Al2Ti7O15 (C2/m): theory against experiment

Volume: expt.: 10.13 Å³/atom (diffraction) | calculated: r2SCAN 10.43 Å³/atom; r²SCAN+U 10.52 Å³/atom